{"compound": "orthorhombic AlCoPtNi", "space_group": "Pmmm", "system": "-1% axial strain in the [001] direction", "method": "PBE", "N(E) within ~0.2 eV of E_F [states/eV per atom]": 1.006, "mean Fermi velocity ⟨v_F⟩ [10⁵ m/s]": 2.362, "spin polarisation of the electronic states near the Fermi level [%]": -63.63, "maximum spin magnetic moment on a single atom [μ_B]": 1.307}
{"compound": "monoclinic BiBr3", "space_group": "C2/m", "method": "PBE+D3(BJ)", "remark": "without LO-TO splitting", "highest optical phonon frequency at Γ [cm⁻¹]": 165}
{"compound": "rhombohedral LuAlO3", "space_group": "R3c", "method": "SevenNet-0 (machine-learned potential)", "mean atomic volume [A^3/atom]": 10.3}
{"compound": "hexagonal NbB2", "system": "(0001) biaxial strain, ε_∥ = +2.4%, ε_⊥ = 0", "method": "PET-OMAD-S (machine-learned potential)", "strain energy [meV per atom]": 20.17, "mean in-plane stress (negative in compression) [GPa]": 13.99}
{"compound": "rhombohedral GaBP2", "space_group": "R3m", "system": "+1% axial strain in the [0001] direction", "method": "LDA", "strain energy [meV per atom]": 1.325, "uniaxial stress (tension positive) [GPa]": 2.729}
{"compound": "tetragonal RuCoNi", "space_group": "I4mm", "method": "LDA", "remark": "doubtful", "magnetic moment per atom [Bohr magnetons per atom]": 0.00}
{"compound": "HfTa2Ge6", "space_group": "C222", "system": "-2% biaxial strain in the (100) plane", "method": "PBEsol", "mean atomic volume [A^3/atom]": 15.7}
{"compound": "Ni9Al3C", "space_group": "P4/mmm", "system": "at 3 GPa", "method": "PBE", "ΔV/V [%]": -1.609}
{"compound": "orthorhombic ordered Ge0.0625Si0.9375", "space_group": "Amm2", "system": "+1% (010) biaxial strain", "method": "optB88-vdW", "remark": "doubtful", "electron effective mass m* [m0]": 0.28}
{"compound": "cubic ZnO", "space_group": "F-43m", "method": "MACE-MPA-0 (machine-learned potential)", "bulk modulus K [GPa]": 129, "observed": "ZnO (zincite, P63mc): bulk modulus 142.6 GPa (single crystal, 298 K, adiabatic, constant electric field)"}
{"compound": "y-Y2Si2O7", "method": "PBEsol", "lowest optical phonon frequency at Γ (imaginary shown as negative) [cm⁻¹]": 105.8, "relative permittivity ε_r (electronic contribution, averaged over directions)": 3.343, "n_avg (long-wavelength limit, mean over directions)": 1.828, "observed": "Y2Si2O7 (phase not stated): refractive index 1.738 (at 589 nm, middle principal value)"}
{"compound": "macedonite (PbTiO3)", "system": "(001) biaxial strain, ε_∥ = +2%, ε_⊥ = 0", "method": "PBE", "remark": "doubtful", "electron effective mass m* [m0]": 0.84}
{"compound": "double perovskite La2CrFeO6", "space_group": "R-3", "system": "-3% axial strain in the [0001] direction", "method": "PBE", "remark": "not the ground state", "lattice constant a [Å]": 5.655, "c [Å]": 12.99, "mass density [g/cm^3]": 6.668, "average nearest-neighbour interatomic distance [Å]": 2.070, "d_min(Fe–first shell) [Å]": 2.025, "longest Fe–neighbour distance in the first coordination sphere [Å]": 2.025}
{"compound": "GeHfO3", "space_group": "Pm-3m", "method": "HSE06@PBE", "calculated bandgap [eV]": 2.77}
{"compound": "Ru2Si3", "space_group": "Pbcn", "system": "+1.8% shear strain between [001] and [100]", "method": "PBEsol", "electron effective mass m* [m0]": 1.30, "observed": "unstrained Ru2Si3 (orthorhombic, Pbcn): electron mass 3.9 m_e (derived from temperature dependence of transport, Hall mobility and Seebeck)"}
{"compound": "tetragonal ordered Sc0.5Al0.5N", "space_group": "P4/mmm", "method": "PW91", "calculated bandgap [eV]": 0.76}
{"compound": "tetragonal SnBi2Te4", "space_group": "I-4m2", "system": "-1% axial strain in the [001] direction", "method": "PBE", "strain energy [meV per atom]": 1.021, "uniaxial stress (tension positive) [GPa]": -0.865}
{"compound": "trigonal MgSnN2", "space_group": "P3m1", "system": "fixed MgGeN2 cell", "method": "PBE", "average nearest-neighbour interatomic distance [Å]": 1.971, "first-shell ⟨d⟩ at the Sn site [Å]": 1.953}
{"compound": "CuBi2S4", "system": "two-dimensional (2D) nanosheet", "method": "PBEsol", "workfunction [eV]": 5.72}
{"compound": "wurtzite GaP", "system": "-1.5% (0001) biaxial strain", "method": "PBEsol", "electron effective mass m* [m0]": 0.31, "observed": "unstrained GaP (zincblende, F-43m): electron mass 0.34 m_e"}
{"compound": "Li2O", "space_group": "Pn-3m", "method": "PET-OMAD-S (machine-learned potential)", "remark": "doubtful: the cell is unstable against strain in DFT", "Voigt–Reuss–Hill shear modulus [GPa]": 13.17, "E_VRH [GPa]": 36.39, "single-crystal elastic constant C11 [GPa]": 55.64, "single-crystal elastic constant C12 [GPa]": 49.25, "single-crystal elastic constant C44 [GPa]": 30.27, "Hill-averaged Poisson ratio": 0.382, "observed": "Li2O (Fm-3m): Young's modulus 140 GPa (ceramic)"}
{"compound": "tetragonal Mg4Sb2O", "space_group": "I4/mmm", "method": "SevenNet-l3i5 (machine-learned potential)", "single-crystal elastic constant C44 [GPa]": 18.19, "Hill-averaged Poisson ratio": 0.348, "isotropic aggregate V_P [km s⁻¹]": 4.686, "transverse elastic wave velocity in the polycrystal [km s⁻¹]": 2.262, "Θ_D (elastic) [K]": 281.4}
{"compound": "Ni2MgGe", "space_group": "Fm-3m", "method": "r2SCAN", "N(E) within ~0.2 eV of E_F [states/eV per atom]": 0.503, "mean Fermi velocity ⟨v_F⟩ [10⁵ m/s]": 6.085}
{"compound": "orthorhombic ordered W0.5Mo0.5Se2", "space_group": "Pmma", "method": "HSE06@PBE", "calculated bandgap [eV]": 1.18, "observed": "W0.5Mo0.5Se2 (monolayer, P63/mmc): optical gap 1.65 eV (monolayer, 12 K, photoluminescence)"}